formula, symmetry, case, experiment, theory, remark, result
tetragonal YCu2Ga2, "P4/nmm, tetragonal", "neutral gallium-on-copper antisite (4-fold site), 30-atom cell, μ_i = μ_i(pure element)", -, DFT-HSE06, doubtful: it includes the strain energy of another functional's geometry, formation energy -0.56 eV
tetragonal GdPd2O4, "I4_1/a, tetragonal", "neutral vacant gadolinium site, calculated in a cell of 28 atoms", -, DFT-PBEsol, -, density of states within about 0.4 eV of the Fermi energy 0.645 states/eV per atom; near-E_F spin polarization 14.43 %; maximum site-projected spin moment 6.851 μB
tetragonal IrCoGe4, "P4/mmm, tetragonal", "(101) facet, film thickness 10.0 Å", -, DFT-HSE06, -, density of states within about 0.2 eV of the Fermi energy 0.487 states/eV per atom
hexagonal SrMgCu2, "P6_3/mmc, hexagonal", "neutral copper interstitial, calculated in a cell of 32 atoms", -, DFT-r2SCAN, doubtful: the result may have an error that comes from the set-up or the analysis, displacement d_max of the most displaced host atom 2.276 Å
tetragonal Nb2VPd9, "P4/mmm, tetragonal", "neutral vacant palladium site (site 1 of 4), calculated in a cell of 24 atoms", -, r²SCAN+D3(BJ), -, density of states within about 0.4 eV of the Fermi energy 0.665 states/eV per atom; near-E_F spin polarization 26.64 %; total spin magnetic moment of the cell 6.48 μB; maximum site-projected spin moment 2.375 μB
monoclinic GaAl3As2P2, "Pm, monoclinic", "neutral vacant arsenic site (next to 4 Al), calculated in a cell of 32 atoms", -, PBEsol+D3(BJ), -, total spin magnetic moment of the cell 0.926 μB; maximum site-projected spin moment 0.163 μB
orthorhombic RhSi2, "Cmce, orthorhombic", "neutral vacant silicon site (4-fold site), Si-rich limit, 48-atom supercell", -, DFT-PBEsol, doubtful, formation energy 2.11 eV
Hf2Cu3Ga, Fmmm, -, -, DFT-r2SCAN, -, unit-cell edge length a 6.046 Å; unit-cell parameter b 8.422 Å; lattice parameter c 14.60 Å
tetragonal PdPtAuZn, "I4/mmm, tetragonal", -, -, SG4, doubtful: it includes the strain energy of another functional's geometry, mixing enthalpy with respect to P4/mmm Pd2AuZn and P4/mmm Pt2AuZn -3.355 meV/atom
tetragonal HfNi2ZnAl4, "I4/mmm, tetragonal", "tungsten at the hafnium position, 1-in-4 replacement", -, DFT-HSE06, -, substitutional energy 1.21 eV
V8Mo3, C2/m, "(100) surface, 10.7 Å film", -, DFT-HSE06, -, vacuum work function 3.60 eV
rhombohedral CoPtNi3, "R3m, rhombohedral", -, -, DFT-r2SCAN, -, net spin moment 0.87 μB per atom
orthorhombic MgZn2S2Se, "Imm2, orthorhombic", "(100) facet, film thickness 9.7 Å", -, DFT-HSE06, -, E_vac − E_CBM 3.18 eV
Heusler TaCo2Al, -, "(110) facet, film thickness 4.2 Å", -, DFT-PBEsol, -, vacuum work function 4.53 eV
monoclinic W5Mo7, "C2/m, monoclinic", "(100) facet, film thickness 13.3 Å", -, DFT-PBEsol, -, surface energy per unit area 3.32 J m-2
TiPt3, I4/mmm, -, TiPt3 (P-3m1): volume = 14.61 Å³/atom (diffraction), MEAM (force field), -, mean atomic volume 15.3 Å³ per atom
ZnBi2F8, C2/m, -, -, DFT-HSE06, -, unit-cell edge length a 9.920 Å; unit-cell parameter b 7.308 Å; lattice parameter c 4.811 Å
LiZn2AlO4, I-42m, "neutral Zn vacancy, 40-atom cell", -, DFT-r2SCAN, -, calculated largest eigenvalue gap in the neighborhood of the Fermi level 2.988 eV; calculated HOMO-LUMO energy gap ΔE_HL 0.000 eV
monoclinic barium bismuth oxyborate (BaBiBO4), "C2/m, monoclinic", "(110) facet, film thickness 9.5 Å", -, DFT-PBEsol, -, VBM depth below vacuum 5.26 eV
orthorhombic YbCoO3, "Pnma, orthorhombic", "(001) facet, film thickness 10.0 Å", -, DFT-r2SCAN, 4f levels left out, E_vac − E_CBM 4.61 eV
triclinic Zn2Si33C35, "P1, triclinic", near configuration, -, optPBE-vdW, -, calculated largest eigenvalue gap in the neighborhood of the Fermi level 1.839 eV; calculated HOMO-LUMO energy gap ΔE_HL 0.000 eV
monoclinic CdSbI, "P2_1/m, monoclinic", -, -, r²SCAN+D3(BJ), -, formation energy from the elements -0.47 eV atom⁻¹
In3BiTe4, I4/mmm, -, -, DFT-r2SCAN, -, density of states within about 0.4 eV of the Fermi energy 0.451 states/eV per atom
tetragonal Hf2MoSi2, "P4/mbm, tetragonal", "(100) facet, film thickness 13.2 Å", -, TM, -, vacuum work function 4.16 eV
monoclinic Ag2MnF5, "C2/c, monoclinic", "magnesium at the silver position, 1-in-8 replacement", -, r²SCAN+rVV10, -, substitutional energy -5.32 eV
rhombohedral SrCa3MgIn3, "R3m, rhombohedral", -, -, mBEEF, doubtful: it includes the strain energy of another functional's geometry, formation energy from the elements -0.43 eV atom⁻¹
triclinic Zr2TiMoC4, "P-1, triclinic", "silicon at the carbon position (next to 2 Mo, 1 Ti and 3 Zr), 1-in-16 replacement", -, DFT-HSE06, -, substitutional energy 1.98 eV
triclinic NaPSe3, "P-1, triclinic", "neutral vacant selenium site (site 2 of 3), calculated in a cell of 30 atoms", -, DFT-HSE06, -, calculated largest eigenvalue gap in the neighborhood of the Fermi level 1.861 eV; calculated HOMO-LUMO energy gap ΔE_HL 1.861 eV
monoclinic WMo2S6, "Cm, monoclinic", "two-dimensional structure, layer count 2", -, rev-vdW-DF2, doubtful, VBM depth below vacuum 5.65 eV
Fe2Pt2PdMn3, C2/m, -, -, DFT-r2SCAN, doubtful: it relaxed to a cell whose proportions differ from the given one's by over 8%, net spin moment 2.42 μB per atom
HfCo4Ag, F-43m, "Rh substituting for Co, 1 in 16", -, DFT-r2SCAN, -, unit-cell edge length a 6.862 Å; average of the 6 shortest interatomic distances from the doping site 2.516 Å; relative change in volume per atom 1.399 %
ScHfRhZn, P4mm, -, -, DFT (LDA), -, density of states within about 0.2 eV of the Fermi energy 0.763 states/eV per atom; average Fermi velocity 3.267 10⁵ m/s